Calculated properties

formula	space group	functional	result	measured
Zr4NiGa	I422	GGA-PBEsol	elastic constant C33 147.6 GPa; elastic constant C44 24.02 GPa; Drude plasma energy (mean over directions) 2.751 eV; Drude plasma energy (in the basal plane) 2.423 eV; Drude plasma energy (along c) 3.311 eV; resistivity times mean free path, ρλ (mean over directions) 16.65 10⁻¹⁶ Ω m²	-
chalcopyrite MgSiN2	I-42d	GGA-PBEsol	elastic constant C33 195.1 GPa; elastic constant C44 169.3 GPa; Poisson's ratio (Hill average) 0.273; longitudinal speed of sound in a polycrystal 9.912 km/s; transverse speed of sound in a polycrystal 5.541 km/s; elastic Debye temperature 835.7 K	MgSiN2 (Pna21): Poisson's ratio = 0.246 (powder), longitudinal speed of sound = 10.33 km/s (polycrystal), transverse speed of sound = 5.99 km/s (polycrystal), Debye temperature = 900 K (polycrystal, from elastic constants)
CdB2GeO6	R-3	GGA-PBEsol	elastic constant C33 174.4 GPa; elastic constant C44 48.63 GPa; Poisson's ratio (Hill average) 0.305; longitudinal speed of sound in a polycrystal 7.018 km/s; transverse speed of sound in a polycrystal 3.718 km/s; elastic Debye temperature 579.5 K	-
calcium iridium silver carbide Ca<sub>2</sub>IrAgC	P4/mmm	GGA-PBEsol	elastic constant C33 430.2 GPa; elastic constant C44 25.40 GPa; Poisson's ratio (Hill average) 0.272; longitudinal speed of sound in a polycrystal 4.635 km/s; transverse speed of sound in a polycrystal 2.596 km/s; elastic Debye temperature 319.0 K	-
Zr<sub>4</sub>CN<sub>3</sub>	P-3m1	GGA-PBEsol	elastic constant C33 542.2 GPa; elastic constant C44 126.2 GPa; Poisson's ratio (Hill average) 0.245; longitudinal speed of sound in a polycrystal 7.975 km/s; transverse speed of sound in a polycrystal 4.634 km/s; elastic Debye temperature 668.1 K	-
In<sub>4</sub>BSb<sub>5</sub>	R3m	GGA-PBEsol	elastic constant C33 98.73 GPa; elastic constant C44 20.05 GPa; Poisson's ratio (Hill average) 0.311; Vickers hardness (empirical estimate) 3.090 GPa; longitudinal speed of sound in a polycrystal 3.604 km/s; transverse speed of sound in a polycrystal 1.889 km/s	-
barium palladium bismuth oxide BaPdBi<sub>2</sub>O<sub>6</sub>	R3	GGA-PBEsol	elastic constant C33 90.21 GPa; elastic constant C44 29.53 GPa; Poisson's ratio (Hill average) 0.308; longitudinal speed of sound in a polycrystal 3.890 km/s; transverse speed of sound in a polycrystal 2.050 km/s; elastic Debye temperature 270.4 K	-
silver bismuth fluoride AgBiF<sub>4</sub>	P4/mmm	r²SCAN	elastic constant C33 106.0 GPa; elastic constant C44 17.87 GPa; Poisson's ratio (Hill average) 0.355; longitudinal speed of sound in a polycrystal 4.053 km/s; transverse speed of sound in a polycrystal 1.924 km/s; elastic Debye temperature 260.3 K	-